How well do first-principles methods describe YbBi2O4Br (P4/mmm)?

Volume
- calculated, r2SCAN: 17.15 Å³/atom
- lab: 16.91 Å³/atom (diffraction)

Lattice constant c
- calculated, r2SCAN: 9.184 Å
- lab: 9.13 Å (diffraction)

Lattice constant a
- calculated, r2SCAN: 3.875 Å
- lab: 3.849 Å (diffraction)